Within PBEsol, AuLa2LiO2Te2 (P-4m2, tetragonal) is found to have an atomic volume of 20.9 Å³/atom. Within SG4, CdCl6Si (R-3, rhombohedral) is found to have an atomic volume of 22.0 Å³/atom. Mo5TaTi2 (I4/mmm, tetragonal) was studied in r2SCAN+SOC, where its atomic volume equals 15.9 Å³/atom. B-ditantalum pentoxide (C2/c, monoclinic) (9 GPa) was studied in r2SCAN+rVV10+SOC, where its atomic volume equals 11.1 Å³/atom. In experiments on Ta2O5 (Pmmm) at ambient pressure, the volume is 12.73 Å³/atom (diffraction). ordered Mg0.5Hg0.5SnAs1.5P0.5 (P1, triclinic) was studied in PBEsol, where its atomic volume equals 27.0 Å³/atom. Mg2SeTe (I-42d) (at 1.5 GPa) was studied in revTPSS, where its atomic volume equals 29.0 Å³/atom. Within HSE06, C3SiTiV (P3m1, trigonal) is found to have an atomic volume of 11.4 Å³/atom. Ag4Al (Immm, orthorhombic) was studied in PBEsol, where its atomic volume equals 16.3 Å³/atom. Within optB88-vdW, silicon(IV) oxide (C222_1, orthorhombic) is found to have an atomic volume of 14.3 Å³/atom. When it is measured, the volume is 15.08 Å³/atom (diffraction). Within PBEsol, GaNi4Sc (F-43m, cubic) is found to have an atomic volume of 12.4 Å³/atom. Mg2CdZnO4 (P4mm) was studied in BLYP, where its atomic volume equals 11.5 Å³/atom. Ti3MoC2N2 (Cmmm) was studied in r2SCAN, where its atomic volume equals 9.8 Å³/atom.